Calculations on Zr4GeP2 [Cmcm] with r2SCAN yield a volume per atom of 19.9 Å3/atom. With r2SCAN, we obtain for Sr3Pt [P6322] a volume per atom of 42.5 Å3/atom. Calculations on Zn6Au3Rh [P21/m] with r2SCAN yield a volume per atom of 15.0 Å3/atom. Calculations on AlGa2Pd5 [Pbam] with r2SCAN yield a volume per atom of 14.4 Å3/atom. Calculations on AgC3O2N4H3 [P-1] with r2SCAN+rVV10 yield a volume per atom of 10.2 Å3/atom. In experiments on AgC3O2N4H3 (P-1), the volume is 10.69 Å³/atom (293 K, diffraction). With r2SCAN, we obtain for IrNi3Zr4 [Pmm2] a volume per atom of 17.1 Å3/atom. With r2SCAN+rVV10, we obtain for NaGaCl3 [P21/m] a volume per atom of 25.8 Å3/atom. Calculations on NpHgCs2Cl6 [Pmmn] with r2SCAN+rVV10 yield a volume per atom of 39.5 Å3/atom. Calculations on C6H9ClCuN2O4 [P-1] with r2SCAN+rVV10 yield a volume per atom of 9.3 Å3/atom. Experimentally, it has a volume of 10.00 Å³/atom (296 K, diffraction). Calculations on CuTlNaCl6 [C2] with r2SCAN+rVV10 yield a volume per atom of 24.2 Å3/atom. With r2SCAN+rVV10, we obtain for C26H34Br2N2 [P-1] a volume per atom of 9.0 Å3/atom. With r2SCAN+rVV10, we obtain for C17H21BrO [P21] a volume per atom of 9.0 Å3/atom.